Calculated properties

TiSn2SSe5 (Cm), two-dimensional structure, 1 ML | LDA (remark: doubtful) | work function: 5.80 eV
ordered WS1.5Se0.5 (Pmn2_1), two-dimensional structure, thickness of 3 layers | PET-OMAD-S+D3(BJ) (machine-learned potential) | cleavage energy: 0.98 J/m²
TiGe2O6 (C2), (001) surface, 11.7 Å film | revTPSS | electron affinity: 4.01 eV
BaPbSn2O6 (I-42m), Sc_{Sn} center, 1 out of 6 | vdW-DF-C09 | calculated widest gap near the Fermi level: 1.552 eV | calculated gap between filled and empty levels: 0.000 eV
Si3CGe2 (P3m1), C_{i}^{0} center, supercell of 24 atoms | PBEsol | density of states within about 0.4 eV of the Fermi level: 0.251 states/eV per atom
rutile TiO2 (P42/mnm), (100) surface, 11.5 Å film | RPBE | electron affinity: 5.40 eV [expt.: TiO2 (rutile, P42/mnm): electron affinity 3.9 eV (approximate)]
beta-PbO (Pbcm), sheet, 2 layers | LDA | electron affinity: 2.73 eV
Li4ZrTiO6 (C2) | rigid-ion Morse (force field) | highest zone-centre vibration of the computed cell: 841.7 cm⁻¹ | energy of mixing from Li2ZrO3 and Li2TiO3 in the C2/c structure: -0.996 meV/atom
ordered Ga0.5Al0.5P0.5Sb0.5 (P222_1) | optB86b-vdW | calculated band gap: 0.37 eV
TaNb2HfC3 (R3m), V_{C}^{0} center (next to 3 Hf and 3 Ta), supercell of 28 atoms | r2SCAN+SOC | density of states within about 0.4 eV of the Fermi level: 0.420 states/eV per atom
bcc Nb, (111) facet, 3.8 Å slab | r²SCAN | work function: 3.79 eV [expt.: work function 4.36 eV (bcc, single crystal, (111) face)]
PbSi4C5 (R3m), N substituting for C (site 3 of 5), 1 in 15 | revTPSS (remark: doubtful) | net spin moment of the cell: 0.112 μB | largest spin moment on one atom: 0.015 μB
InGaO3 (R-3), (0001) facet, 9.4 Å slab | MACE-MPA-0+D3(BJ) (machine-learned potential) | surface energy: 1.51 J/m²
GeBi2Te4, Pb substituting for Bi in a sheet, under +1% of biaxial strain in its plane, 1 in 8 | PBEsol | lattice constant a: 4.336 Å | height between the outermost atoms: 10.83 Å | mean distance from the doped site to its 6 nearest neighbours: 3.175 Å | change in area per atom: 0.000 %
zinc-blende InP, (110) facet, 12.6 Å slab | PBE | surface energy: 0.58 J/m² [expt.: surface energy 0.86 J/m² (single crystal, (110) face, indentation bend fracture)]
BiCuSeO (P4/nmm), (100) facet, 7.8 Å slab | HSE06 | calculated smallest direct gap: 1.284 eV
hexagonal NiSe (P6_3/mmc) | PET-OMat-S (machine-learned potential) | volume: 15.4 Å³ per atom [expt.: volume 15.55 Å³/atom (diffraction)]
half-Heusler TaCoSb, (110) facet, 10.5 Å slab | PBE (remark: doubtful) | density of states within about 0.2 eV of the Fermi level: 0.474 states/eV per atom
TaMoS4 (C2/m) | PBE+D3(BJ) | lattice constant a: 24.48 Å | lattice constant b: 3.232 Å | lattice constant c: 5.605 Å | density: 6.230 g/cm³ | mean distance to the nearest neighbour: 2.421 Å | β of the conventional cell: 103.1 °
Al3InGa2As6 (P1) | PBE | mean electron effective mass: 0.06 electron masses
CoTa2O6 (P4_2/mnm) | r²SCAN | net magnetic moment: 0.33 μB per atom
RuCo4 (C2/m), (001) facet, 5.3 Å slab | PET-OMat-S (machine-learned potential) | surface energy: 2.69 J/m²
α-CuInSe2 | PET-OMAD-S (machine-learned potential) | volume: 24.1 Å³ per atom [expt.: volume 24.24 Å³/atom (diffraction)]
CeRu2Si2 (I4/mmm) | PET-OMat-S (machine-learned potential) | volume: 17.1 Å³ per atom [expt.: volume 17.15 Å³/atom (diffraction)]